First-principles data

Task: estimate the SCAN result for AuRhMg4 (Cmmm).
Answer: formation energy -0.54 eV/atom

Q: What does DFT-r2SCAN give for Ni2AuAgPb4 (P2/m)?
A: The bulk modulus is 76 GPa.

Q: What does PET-OMat-S+D3(BJ) (machine-learned potential) give for xenon (Xe) (Fm-3m) (R-3m before relaxation)?
A: The energy relative to the fcc structure is 1.05 meV/atom.

Q: What does DFT-PBEsol give for double perovskite RuLa2LiO6 (+2% [100] uniaxial strain)?
A: The largest spin moment on one atom is 1.869 μB, the energy relative to the unstrained cell is 1.915 meV/atom and the uniaxial stress, positive in tension is 2.726 GPa.
Measurements on unstrained RuLa2LiO6 (P21/c) find an ordered moment of 2.2 μB (for Ru, give or take 0.2, by neutron diffraction).

Q: What does DFT-PBEsol give for In2AlN2P (Imm2) (remark: without LO-TO splitting)?
A: The highest zone-center phonon frequency is 659 cm-1.

Q: What does DFT-PBEsol give for SnSi6C3Ge4 (R3m)?
A: The density of states within about 0.4 eV of the Fermi level is 0.117 states/eV per atom.

Q: What does DFT (LDA) give for CaAlBr6 (Fm-3m)?
A: The volume is 35.4 Å³/atom.

Task: estimate the SevenNet-l3i5 (machine-learned potential) result for Cu2ThSb2 (P-3m1) (under biaxial strain of +0.75% in the (0001) plane).
Answer: volume 24.2 Å³/atom